Computed values

Compound  Space group  Case  measured  Functional  Remark  Result
NiWB2  Pnma  (2 1 0) surface, treated as non-magnetic  -  r2SCAN meta-GGA  -  specific surface energy 2.48 J/m²
IrAuAg2S4  Pbam  -  -  HSE06 hybrid DFT  -  formation energy per atom -0.27 eV per atom
rhombohedral CuLaO3  -  gap: G0W0, wavelength: 365, period: 100, width: 30, height: 150  -  Meep, on r²SCAN+U with the gap of VASP's G0W0@r²SCAN  -  extinction ratio of the wire grid at 365 nm 11.4 dB; wire-grid transmittance T at λ = 365 nm 57 %
HgMg2  P4/nmm  -  HgMg2 (Pnma): volume 21.05 Å³/atom (diffraction)  r2SCAN meta-GGA  -  atomic volume 21.7 Å³ per atom
Si4C3  I213  (3 1 2) surface  -  r2SCAN meta-GGA  may be polar  specific surface energy 2.07 J/m²
Ti10O13N3  Cm  -  -  r²SCAN, from the optical spectrum  -  Drude plasma energy ħω_p 2.56 eV
Ti2Zr2LaBa3N8  C2/m  -  -  r²SCAN+rVV10  -  atomic volume 16.4 Å³ per atom
Ga2Pt3  R-3  -  -  DFT (PBEsol)  -  D_calc 14.60 g/cm3; DOS(EF) 0.28 per eV per atom
Ca2PtInGaAs3  P3m1  -  -  r²SCAN+rVV10  -  calculated band gap 0.00 eV
Ga2In4Sr3As6  P63mc  (10-10) surface  -  r2SCAN meta-GGA  -  work function 3.41 eV
Cd3Hg4Mg  I4/mmm  -  -  r2SCAN meta-GGA  -  formation energy per atom -0.03 eV per atom
TaZrB4  P6/mmm  pair: Ta Zr  -  PET-MAD, in a cluster expansion on structures that the potential relaxed and DFT didn't  -  cluster-expansion antisite content at 1000 K based on a machine-learning force field 50 %; ordering energy ΔE_ord (CE trained on ML potential energies) 11 meV per atom